Calculated properties

| crystal | symmetry | theory | remark | result | observed |
|---|---|---|---|---|---|
| BaP2N4 | P-62m | r2SCAN | - | ΔE_f -1.04 eV per atom | - |
| MnBO4 | I-4 | PBE | - | theoretical smallest direct gap 0.94 eV | - |
| CsTlSn2Se6 | P1 | HSEsol | - | theoretical smallest direct gap 1.99 eV; crystal density 5.41 g/cm³; formation energy ΔE_cp relative to the most competing phases 16 meV atom⁻¹ | - |
| LiMoCl4 | P2/c | r2SCAN+rVV10 | - | mean atomic volume 21.9 Å³/atom | - |
| uranium nitride bromide | I4/mmm | r2SCAN+rVV10 | the magnetic order is undecided | total magnetic moment per atom 0.67 Bohr magnetons per atom | - |
| RbTbZnTe3 | Cmcm | a Pourbaix diagram (r2SCAN, with tabulated energies of ions and oxides) | - | peak proportion of atoms other than oxygen and hydrogen passing into solution or the gas phase in the −0.7 to 0.7 V window at pH 7 67 %; volume of oxygen-bearing solid products relative to the original volume at the maximum Pourbaix decomposition energy (pH 7, −0.7 to 0.7 V) 0.6; max. ΔG_pbx (pH 7, −0.7 to 0.7 V) 1.53 eV per atom | - |
| cobalt(II) oxide | C2221 | r2SCAN+U | - | ΔE_f -1.20 eV per atom | CoO (cubic, Fm-3m): formation enthalpy = -239.3 kJ/mol (298 K) |
| CaScO3 | Pnma | r2SCAN | - | crystal density 3.52 g/cm³; formation energy ΔE_cp relative to the most competing phases 196 meV atom⁻¹; cohesive energy of the solid 5.96 eV per atom | - |
| lead bismuth oxybromide | P4/mmm | r2SCAN+rVV10 | - | modulus of rigidity (G) 30 GPa; Young's modulus E 76 GPa | - |
| TlSnF3 | R-3 | r2SCAN+rVV10 | - | ΔE_f -2.24 eV per atom | - |
| LaOS | Cmce | PBE | - | bulk modulus 86 GPa | - |
| bismuth nickel manganese oxide | C2/c | r2SCAN+U | - | mean atomic volume 11.7 Å³/atom | - |
| Pt6S5Br2 | Amm2 | HSE06+D3 | - | total magnetic moment per atom 0.00 Bohr magnetons per atom | - |
| slaked lime | Pca21 | r2SCAN+D3 | - | crystal density 2.64 g/cm³ | Ca(OH)2 (hexagonal, P-3m1): density = 2.2 g/cm³ (approximate) |
| zinc manganite | I41/a | PBE | - | ΔE_f -1.58 eV per atom | ZnMn2O4 (hetaerolite, I41/amd): formation enthalpy = -1337 kJ/mol (298.15 K) |
| Na3Si5B3O16 | P63 | r2SCAN | - | electronic contribution to the dielectric constant from r2SCAN 2.48 | - |
| Tl2Hg3Te4 | C2/c | HSE06 | - | theoretical band gap 1.50 eV | optical gap = 0.9 eV (at an unstated temperature) |
| scheelite-type silver pertechnetate | - | r2SCAN+rVV10 | - | mean atomic volume 13.1 Å³/atom | volume = 13.84 Å³/atom (100 K, diffraction) |
| CsBaBi | Pnma | r2SCAN | - | mean atomic volume 50.9 Å³/atom | - |
| YTe | P63/mmc | r2SCAN | - | mean atomic volume 29.7 Å³/atom | YTe (Fm-3m): volume = 28.30 Å³/atom (diffraction) |
| alane | Cmcm | r2SCAN | - | mean atomic volume 9.8 Å³/atom | AlH3 (Pnnm): volume = 9.52 Å³/atom (293 K, diffraction) |
| K2PtO2 | Immm | HSE06 | - | mean atomic volume 17.3 Å³/atom | - |
| Gd3Pt5Se | I4/mmm | r2SCAN | - | crystal density 13.98 g/cm³; formation energy ΔE_cp relative to the most competing phases 10 meV atom⁻¹; cohesive energy of the solid 6.07 eV per atom; electronic density of states at the Fermi level N(E_F) 0.52 per eV per atom | - |
| TaNbNi2B2 | Pmc21 | PBE | - | ΔE_f -0.61 eV per atom | - |